DFT (PBE) gives epsilon-iron monosilicide (at p = 6 GPa) a volume per atom of 10.8 A^3/atom. DFT (PBEsol) gives ordered Al₀.₅Ga₀.₅Sb (space group #115) a volume per atom of 29.0 A^3/atom. PET-OMat-S+D3(BJ) (machine-learned potential) predicts that NiSi₃P₄ (space group #121) (under biaxial strain of -1.5% in the (001) plane) has a volume per atom of 16.8 A^3/atom. When unstrained NiSi3P4 (I-42m) is measured, the volume is 17.22 Å³/atom (diffraction). GFN1-xTB (tight binding) predicts that zinc-blende beryllium selenide has a volume per atom of 17.0 A^3/atom. DFT (PBE) gives BAl₂P₂As (space group #119) a volume per atom of 18.4 A^3/atom. PET-OMAD-S (machine-learned potential) gives layered LiRhO₂ (under biaxial strain of -3% in the (0001) plane) a volume per atom of 9.0 A^3/atom. PET-OMAD-S (machine-learned potential) gives lithium zinc phosphide (space group #216) (at p = 6 GPa) a volume per atom of 14.1 A^3/atom. Measurements on LiZnP (F-43m) at ambient pressure find a volume of 16.08 Å³/atom (diffraction). DFT (PBEsol) gives TaW₂ (space group #164) a volume per atom of 16.2 A^3/atom. r2SCAN meta-GGA predicts that TlMgBi (space group #129) has a volume per atom of 31.2 A^3/atom. r2SCAN meta-GGA gives delafossite LaCuO2 (space group R-3m) a volume per atom of 18.1 A^3/atom. Experimentally, it has a volume of 18.10 Å³/atom (diffraction). PBE+D3 predicts that zinc-blende aluminium arsenide (space group #216) ([001] axis strained uniaxially by +1%) (remark: doubtful) has a volume per atom of 23.1 A^3/atom. Measurements on unstrained AlAs (F-43m) find a volume of 22.67 Å³/atom (diffraction). DFT (PBEsol) gives AlB₂N₂P (space group #156) (under biaxial strain of -1.5% in the (0001) plane) a volume per atom of 9.3 A^3/atom. PET-MAD-S 1.6 (machine-learned potential) gives sphalerite (zinc monosulfide) a volume per atom of 19.6 A^3/atom. Measurements on it find a volume of 20.51 Å³/atom (diffraction). DFT-LDA predicts that Rb3NbO8 (space group I-42m) has a volume per atom of 15.3 A^3/atom. AM05 gives CaCu5-type LaCu₅ a volume per atom of 15.0 A^3/atom. DFT (PBEsol) gives TiC2 (space group P6/mmm) a volume per atom of 7.7 A^3/atom. EAM (force field) predicts that wolfram (space group #229) (under biaxial strain of +2% in the (111) plane) has a volume per atom of 15.9 A^3/atom. Experiment gives unstrained W (Im-3m) a volume of 15.85 Å³/atom (diffraction). optB88-vdW predicts that V (space group Im-3m) (+0.75% biaxial strain in the (110) plane) has a volume per atom of 13.4 A^3/atom. When unstrained V (Im-3m) is measured, the volume is 13.86 Å³/atom (diffraction). DFT (PBEsol) predicts that Zr₂Ir (space group #140) has a volume per atom of 19.7 A^3/atom. GFN1-xTB (tight binding) predicts that fcc titanium has a volume per atom of 18.4 A^3/atom. As measured, Ti (P63/mmc) has a volume of 17.64 Å³/atom (diffraction). r2SCAN meta-GGA predicts that delta-titanium(II) hydride has a volume per atom of 7.1 A^3/atom. In experiments on TiH2 (Fm-3m), the volume is 7.42 Å³/atom (diffraction). PET-OMAD-S (machine-learned potential) gives Cu3Au-type TiZn₃ a volume per atom of 14.3 A^3/atom. As measured, it has a volume of 15.20 Å³/atom (diffraction). PET-OMAD-S (machine-learned potential) predicts that sodium titanium disulfide (space group #166) has a volume per atom of 17.5 A^3/atom. When it is measured, the volume is 17.87 Å³/atom (diffraction). PET-OMAD-S (machine-learned potential) gives CSi₅ (space group #119) a volume per atom of 16.3 A^3/atom. rev-vdW-DF2 gives CaPb₃S₄ (space group #221) a volume per atom of 26.5 A^3/atom. GFN1-xTB (tight binding) predicts that cubic boron monoarsenide (space group #216) has a volume per atom of 13.1 A^3/atom. Experimentally, it has a volume of 13.63 Å³/atom (diffraction). MS2 gives YRh₃Al (space group #221) a volume per atom of 17.8 A^3/atom. DFT (PBEsol) predicts that antifluorite dilithium selenide (space group #225) has a volume per atom of 17.5 A^3/atom. When Li2Se (Fm-3m) is measured, the volume is 18.05 Å³/atom (diffraction). DFT (PBEsol) gives YPb₃ (space group #221) a volume per atom of 27.8 A^3/atom. In the lab, it shows a volume of 27.89 Å³/atom (diffraction). PET-OMat-S (machine-learned potential) gives Ca₂ZnAs₂ (space group #139) a volume per atom of 28.5 A^3/atom. DFT (PBEsol) predicts that KCuTe (space group #129) has a volume per atom of 26.3 A^3/atom. As measured, KCuTe (P63/mmc) has a volume of 28.57 Å³/atom (diffraction). PET-OMat-S (machine-learned potential) predicts that SrZn2P2 (space group P-3m1) has a volume per atom of 20.9 A^3/atom.